First-principles data

* InTe [C2/m, No. 12]: PBE+D3(BJ) a-axis length 12.39 Å, cell parameter along the b axis 4.454 Å, unit-cell parameter c 4.713 Å, mass density 6.595 g/cm^3, average distance from each atom to its closest neighbor 2.880 Å, lattice angle β of the conventional cell 110.2 deg [experiment: InTe (tetragonal, I4/mcm): density = 6.29 g/cm³]
* CuPt7 [Fm-3m, No. 225], uniaxial [110] strain of -1%: EAM (force field) volume 14.4 Å3/atom [experiment: unstrained CuPt7 (Fm-3m): volume = 14.77 Å³/atom (diffraction)]
* CdZnGeO4 [Pmma, No. 51], same cell size and shape as CdZnSnO4: PBE theoretical minimum vertical band gap 0.294 eV
* Mo3ReS8 [Pmm2, No. 25]: r2SCAN mean density of states in a window of roughly ±0.4 eV centred on E_F 0.228 states/eV per atom
* ZnCdIn4O8 [F-43m, No. 216]: HSE06@PBE theoretical band gap E_g 2.44 eV
* KB2C6 [Amm2, No. 38]: r2SCAN mean density of states in a window of roughly ±0.2 eV centred on E_F 0.218 states/eV per atom
* Bi2SbS3 [P3m1, No. 156]: LDA volume 25.2 Å3/atom
* CoNiO4, nanosheet, -1% uniaxial strain along the shortest lattice vector: WC net magnetic moment μ 0.16 μB per atom